First-principles data

HISS run on trigonal InAl₃P₃As in No. 156, on the lattice of InGa3P3As finished: theoretical Eg = 2.4 eV
HISS run on ZnSnSe3 in R-3 finished: theoretical Eg = 1.4 eV
LDA run on cubic Ba₂GaSbO₆ in No. 225 finished: theoretical Eg = 0.4 eV
B3PW91 run on Ba4SrTe5 in R-3m, +2.4% uniaxial strain along [0001] finished: theoretical Eg = 2.8 eV
HSE06+D3 run on monoclinic TaSe₂H in No. 8 finished: theoretical Eg = 2.4 eV
PBEsol run on orthorhombic tantalum pentoxide in No. 65 finished: theoretical Eg = 2.2 eV; vs observed: Ta2O5 (phase not stated): band gap = 3.85 eV (crystalline)
HISS run on monoclinic Zn₃In₃AsP₂Te₃ in No. 8 finished: theoretical Eg = 1.6 eV
HSE06 run on tetragonal tantalum tetratelluride in No. 124 finished: theoretical Eg = 0.0 eV; vs observed: band gap = 0 eV (metallic, no gap)
HSE06 run on stannite Cu₂CdSiTe₄, -3% uniaxial strain along [100] finished: theoretical Eg = 1.3 eV
r2SCAN run on chalcopyrite silver indium sulfide in No. 122, -4.5% biaxial strain in the (001) plane finished: theoretical Eg = 0.8 eV; vs observed: unstrained AgInS2 (chalcopyrite, I-42d): band gap = 1.88 eV (300 K, direct)
r2SCAN0 run on orthorhombic Sc₂Ga₃N₅ in No. 44 finished: theoretical Eg = 4.6 eV
DD-PBE0 run on Al2PAs in P3m1, at 1 GPa finished: theoretical Eg = 2.3 eV